DFT results

Compound  Symmetry  System  Theory  Remark  Computed band gap [eV]  expt.
ordered Sn0.5Ge0.5(0 1 0) surface  Imm2  14.4 Å thick hydrogen-passivated film  PBE  -  0.0  -
copper tungsten sulfide  P-42m  -  r2SCAN+D3(BJ)  -  1.5  Cu2WS4 (I-42m): optical gap 2.1 eV (roughly, at an unstated temperature, by diffuse reflectance, on a powder)
WMo2S4Se2  Cm  -  HSE06@PBE  -  1.3  -
palladium thiophosphate  P-3m1  two-dimensional crystal, 2 monolayers  PBE0@PBE  -  3.6  Pd3P2S8 (P-3m1): optical gap 2.57 eV (nanostructure, 2 layers, UV-Vis absorption onset)
ZrHfTiGeO8  Pm  -  r2SCAN0  -  6.3  -
ordered Si1.5Ge1.5N4  C2  -  PBE  -  3.0  -
cobalt monosilicide  Pnma  -  PBE  -  0.0  -
MgSnN2  R3m  -  HSE06  -  0.7  MgSnN2 (alloy, Fm-3m): band gap 2.3 eV
FeMoSi2  P21  -  r2SCAN  -  0.0  -
In2Al3P4As  Imm2  (100) surface, 4.0 Å film  HSE06@PBE  -  2.7  -
Al2AsBi(11-20) surface  P3m1  10.7 Å thick film  AM05  -  0.8  -
zincblende aluminum arsenide(1 1 0) surface  F-43m  18.1 Å thick film  HSEsol  -  1.6  bulk AlAs (zincblende, F-43m): band gap 2.13 eV (300 K, indirect)
magnesium metasilicate  C2/m  -  HSE06@PBE  -  6.3  MgSiO3 (enstatite, Pbca): band gap 8.8 eV (300 K, normal-incidence specular reflectance)
PbHfS3  Pnma  -  r2SCAN  -  1.4  -
ordered Al0.5In0.5N(11-20) surface  R3m  6.6 Å thick film  HSE06@PBE  -  2.0  Al0.5In0.5N (alloy, wurtzite, P63mc): optical gap 2.56 eV (film, sputtered on sapphire, degenerate n-type 10^20-10^21 cm-3, Burstein-Moss shifted)
hafnium oxide(0 1 0) surface  Pca21  10.1 Å thick film  HSE06@PBE  -  5.2  HfO2 (phase not stated): band gap 6.0 eV (gate oxide)
zirconium diselenide(1 0 0) surface  P21/c  12.8 Å thick film  PBEsol  -  0.3  bulk ZrSe2 (phase not stated): band gap 1.2 eV (single crystal, 298 K, indirect, E perpendicular to c, optical transmission)
In2AlSb3(11-20) surface  P3m1  4.5 Å thick film  HSE06@PBE  -  1.7  -
Ta2O5  Cmmm  -  GLLB-SC  -  4.5  Ta2O5 (phase not stated): band gap 4.0 eV (approximate)
ordered GaP0.25As0.25Sb0.5  Cm  -  PBEsol  -  0.2  -
potassium hexafluoroarsenate(11-20) surface  R-3  7.4 Å thick film  HSE06@PBE  -  8.1  -
monoclinic gallium telluride  C2/m  two-dimensional crystal, 1L  PBE+D3  doubtful: the k-mesh, or the interpolation on it, may be too coarse  1.2  GaTe (C2/m): band gap 1.67 eV (nanostructure, 4 layers, room-temperature photoluminescence peak)
ScInAlN3  Cc  -  HSE06  -  3.4  -
zinc-blende SiGe  F-43m  (110) surface, 9.9 Å film, hydrogen-capped  HSE06@PBE  -  1.8  Si0.5Ge0.5 (alloy, amorphous): optical gap 1.45 eV (film, hydrogenated a-Si,Ge:H, about 50 at.% Ge, glow discharge, Tauc plot)